Computed values

crystal  symmetry  system  method  remark  result  expt.
InCrO3  Pnma  (001) surface, 7.7 Å film  PBEsol+SOC  not the ground state  largest local spin magnetic moment μ$_{spin}$ 2.757 μB; magnitude of the largest atomic orbital magnetic moment 0.040 μB  -
monoclinic Co$_{3}$Ni$_{2}$O$_{8}$  C2/m  -  HSE  -  largest local spin magnetic moment μ$_{spin}$ 1.547 μB  -
Cs4RhO4  I4/m  (100) surface, 17.2 Å film  GGA-PBEsol  not the ground state  largest local spin magnetic moment μ$_{spin}$ 1.362 μB  -
monoclinic Mg$_{2}$MnCl$_{6}$  C2/m  two-dimensional (2D) nanosheet, 1L nanosheet  vdW-DF-C09  -  largest local spin magnetic moment μ$_{spin}$ 4.594 μB  -
cerium gallate (CeGaO3)  Pnma  -  HSE  -  largest local spin magnetic moment μ$_{spin}$ 0.940 μB  -
tetragonal Cu$_{6}$MnO$_{8}$  I4/mmm  Li$_{\mathrm{Cu}}$, 1 out of 12  r²SCAN  doubtful: the result may have an error that comes from the set-up or the analysis  largest local spin magnetic moment μ$_{spin}$ 3.471 μB  -
rhombohedral Mg$_{2}$Y$_{3}$CrS$_{8}$  R-3m  -  TASK  -  largest local spin magnetic moment μ$_{spin}$ 3.347 μB  -
delafossite LaCuO2  R-3m  As substituting for Cu, 1 in 8  PBEsol+SOC  doubtful: differences from other cells or methods may come from unequal k-meshes, smearings or other settings  largest local spin magnetic moment μ$_{spin}$ 0.584 μB  -
tetragonal strontium titanate  I4/mcm  vanadium replacing Sr, 1 out of 8  GGA-PBEsol  doubtful: differences from other cells or methods may come from unequal k-meshes, smearings or other settings  largest local spin magnetic moment μ$_{spin}$ 2.057 μB  -
trigonal RbLiRhF$_{6}$  P312  (11-20)-oriented surface, 5.3 Å thick layer  GGA-PBEsol  -  largest local spin magnetic moment μ$_{spin}$ 0.517 μB  -
hexagonal Ba$_{3}$LaRu$_{2}$O$_{9}$  P6$_{3}$/mmc  -  r²SCAN+D3(BJ)  -  largest local spin magnetic moment μ$_{spin}$ 0.869 μB  ordered moment 1.4 μB (6-layer polytype, for Ru, 1.6 K, neutron powder diffraction)
rhombohedral KOsF$_{6}$ (potassium hexafluoroosmate(V))  R-3  (11-20)-oriented surface, 7.5 Å thick layer  vdW-DF-C09  -  largest local spin magnetic moment μ$_{spin}$ 1.960 μB  -
tetragonal K$_{2}$MnCl$_{4}$Br$_{2}$  I4/mmm  -  LDA  -  largest local spin magnetic moment μ$_{spin}$ 2.781 μB; magnetocrystalline anisotropy energy E$_{MCA}$ (positive favors an easy axis) -0.050 meV per atom; magnetocrystalline anisotropy energy density (positive for an easy axis) -0.306 MJ/m³; orbital magnetic moment μ$_{L}$ of the most magnetic species 0.000 μB  -
L12 VPd$_{3}$  -  -  HSE  -  largest local spin magnetic moment μ$_{spin}$ 2.137 μB  -
SrLa2O4  Fd-3m  P substituting for O, 1 in 16  r²SCAN  doubtful: two programs disagree under PBEsol  largest local spin magnetic moment μ$_{spin}$ 0.596 μB  -
trigonal KGeVCl$_{6}$  P312  (11-20)-oriented surface, 6.5 Å thick layer  r²SCAN  doubtful: the result may have an error that comes from the set-up or the analysis  largest local spin magnetic moment μ$_{spin}$ 1.760 μB  -
alpha-PbO2-type tin dioxide  -  Ru$_{\mathrm{Sn}}$, 1 out of 8  GGA-PBEsol  doubtful: differences from other cells or methods may come from unequal k-meshes, smearings or other settings  largest local spin magnetic moment μ$_{spin}$ 1.206 μB  -
K2NiF4-type Ba₂SnO₄  -  rhenium atom occupying a tin lattice site, substitution level 1/5  r²SCAN+D3(BJ)-ATM  doubtful: differences from other cells or methods may come from unequal k-meshes, smearings or other settings  largest local spin magnetic moment μ$_{spin}$ 1.679 μB  -
Y2CuS2Te2O14  P-1  Se substituting for S, 1 in 6  GGA-PBEsol  -  largest local spin magnetic moment μ$_{spin}$ 0.615 μB  -
NiWO4  P21/c  (001) surface, 5.0 Å film  PBEsol+U  -  largest local spin magnetic moment μ$_{spin}$ 1.721 μB  -
Ba2CoSi2O7  C2/c  -  r²SCAN+rVV10  -  largest local spin magnetic moment μ$_{spin}$ 2.553 μB  -
Pd2NiAu  P4/mmm  (110) surface, 5.9 Å film  HSE  -  largest local spin magnetic moment μ$_{spin}$ 1.564 μB  -
TiMnO4  P2/c  -  GGA-PBEsol  not the ground state  largest local spin magnetic moment μ$_{spin}$ 2.456 μB  -
orthorhombic Ga$_{2}$GeO$_{5}$  Pnnm  vanadium replacing Ge, 1 out of 4  r²SCAN  doubtful: differences from other cells or methods may come from unequal k-meshes, smearings or other settings  largest local spin magnetic moment μ$_{spin}$ 0.786 μB  -
hexagonal VMo$_{2}$NbSe$_{8}$  P-6m2  As$_{\mathrm{Se}}$ (site 4 of 4), 1 out of 24  LDA  -  largest local spin magnetic moment μ$_{spin}$ 0.654 μB  -
rutile VO2  P42/mnm  (110) surface, 9.6 Å film  HSE12s  -  largest local spin magnetic moment μ$_{spin}$ 1.467 μB  -
RuLaBa2O6  P-1, triclinic  Lu_Ba defect, site fraction 1/6  HSE  not the ground state; doubtful: differences from other cells or methods may come from unequal k-meshes, smearings or other settings  largest local spin magnetic moment μ$_{spin}$ 1.865 μB  -
chalcopyrite MgSiAs2  I-42d  Y substituting for Mg, 1 in 16  HSE  -  largest local spin magnetic moment μ$_{spin}$ 0.028 μB  -
monoclinic NaRuBi$_{2}$O$_{6}$  P2$_{1}$/c  (001)-oriented surface, 16.0 Å thick layer  HISS  not the ground state  largest local spin magnetic moment μ$_{spin}$ 1.911 μB  -
tetragonal Ba$_{2}$TbNbO$_{6}$  I4/m  (100)-oriented surface, 11.9 Å thick layer  r²SCAN  -  largest local spin magnetic moment μ$_{spin}$ 5.860 μB  -
trigonal CsCrVCl$_{6}$  P312  -  BEEF-vdW  -  largest local spin magnetic moment μ$_{spin}$ 3.101 μB  -
FeCo6Pd  P3m1  -  HSE  -  largest local spin magnetic moment μ$_{spin}$ 3.061 μB  -